DFT results

monoclinic Al2Ga10V9 (space group C2/m) | PBE | formation energy -0.18 eV/atom
tetragonal K2FCl (space group P4/mmm) | PBEsol | computed smallest direct gap 5.110 eV
MgZnO2 (space group P3m1), P3m1 order with 50% unlike pairs | SevenNet-0 (machine-learned potential) | energy relative to the P3m1 order with 38% unlike pairs -1.710 meV/atom
monoclinic Al2GaBP4 (space group Pm), (001) biaxial strain, ε = -2% | PBE | lattice constant a 7.329 Å | lattice constant b 3.630 Å | lattice constant c 10.78 Å | density 2.992 g/cm³ | mean distance to the nearest neighbour 2.185 Å | shortest distance from P to its first shell of neighbours 1.992 Å
monoclinic AlBiS3 (space group P21/m) | PET-OMat-S (machine-learned potential) | bulk modulus 41 GPa
tetragonal Cu2YBaO5 (space group P4/mmm), (001) biaxial strain, ε = -0.75% | r2SCAN (remark: doubtful) | energy relative to the unstrained cell 1.747 meV/atom
rock-salt KF, uniaxially strained by +1.5% along [111] | LDA | volume 17.2 Å³/atom [experiment: unstrained KF (Fm-3m): volume 19.11 Å³/atom (diffraction)]
SnGeSSe3 (space group P3m1) | PBE0@PBE | computed smallest direct gap 1.759 eV
rhombohedral LaKNBr (space group R3m) | r2SCAN+D4 (remark: doubtful) | hole mass (harmonic mean over directions) 1.404 m_e
cubic HfPbO3 | r2SCAN | volume 14.0 Å³/atom [experiment: HfPbO3 (Pbam): volume 13.97 Å³/atom (diffraction)]
hexagonal NiMnP (space group P-62m), (11-20) biaxial strain, ε = -0.8% | PET-OMat-S (machine-learned potential) | energy relative to the unstrained cell 1.138 meV/atom | mean in-plane stress, positive in tension -2.067 GPa
AlCu (space group R-3m), -3% biaxial strain in the (0001) plane, other dimensions held | r2SCAN | density of states within about 0.2 eV of the Fermi level 0.300 states/eV per atom | mean Fermi velocity 8.806 10⁵ m/s
GeSi2O6 (space group C222) | SCAN | computed smallest direct gap 5.205 eV
rhombohedral Ni2BaP2O8 (space group R-3), +1.5% equibiaxial strain in (10-10), other strain components zero | r2SCAN | magnetic moment 0.00 μB/atom
SrAg2ZrSe4 (space group Cmm2) | r2SCAN (remark: doubtful: it relaxed to a cell whose proportions differ from the given one's by over 8%) | lowest optical phonon at the zone centre (negative if imaginary) 38.75 cm⁻¹
orthorhombic TaLiO3 (space group Cmcm) | PET-OMAD-S (machine-learned potential) | volume 13.9 Å³/atom [experiment: TaLiO3 (R3c): volume 10.57 Å³/atom (293 K, diffraction)]
rhombohedral GaInSe3 (space group R32) | r2SCAN+D3(BJ)-ATM | density of states within about 0.2 eV of the Fermi level 0.116 states/eV per atom
monoclinic Zr2WHfS8 (space group C2/m) | MACE-MPA-0 (machine-learned potential) | lowest optical phonon at the zone centre (negative if imaginary) -29.66 cm⁻¹
GaAl3S4 (space group I-42m) | PW91 | density of states within about 0.2 eV of the Fermi level 0.069 states/eV per atom
rhombohedral BiAuNH (space group R3m), same cell size and shape as AgBiNH | rev-vdW-DF2 (remark: doubtful: the gap is so narrow that the bands may be crossed or inverted) | computed band gap 0.12 eV
rock-salt SrO (space group Fm-3m) | HSE06@PBE | computed smallest direct gap 5.080 eV [experiment: smallest direct gap 5.79 eV (NaCl type, single crystal, 2 K, direct gap at X point)]
orthorhombic Ge2CN4 (space group Aea2) | PBE0@PBE | computed band gap 5.54 eV
hexagonal NbTaTe4 (space group P-6m2), (0001) biaxial strain, ε = -2% | r2SCAN | density of states within about 0.2 eV of the Fermi level 0.931 states/eV per atom
tetragonal CaSrPCl (space group P4/mmm) | WC (remark: without LO-TO splitting) | highest zone-center phonon 253 cm-1